First-principles data

We ran r2SCAN on ScBiO2Te (I4mm) (remark: doubtful: it includes the strain energy of another functional's geometry) and found that its formation energy per atom is -1.98 eV/atom.
We ran EAM (force field) on orthorhombic Ta2WMo2 (Fmmm) and found that its atomic volume is 16.6 Å³/atom.
When Te2V2O9 (Fdd2) is calculated with MACE-MPA-0 (machine-learned potential), the atomic volume is 13.9 Å³/atom. In experiments on Te2V2O9 (Fdd2), the volume is 13.21 Å³/atom (diffraction).
We ran PBE on B1 aluminium nitride (-1% isotropic strain within the (001) plane) and found that its strain energy per atom is 2.578 meV per atom and its mean in-plane stress (negative in compression) is -4.869 GPa.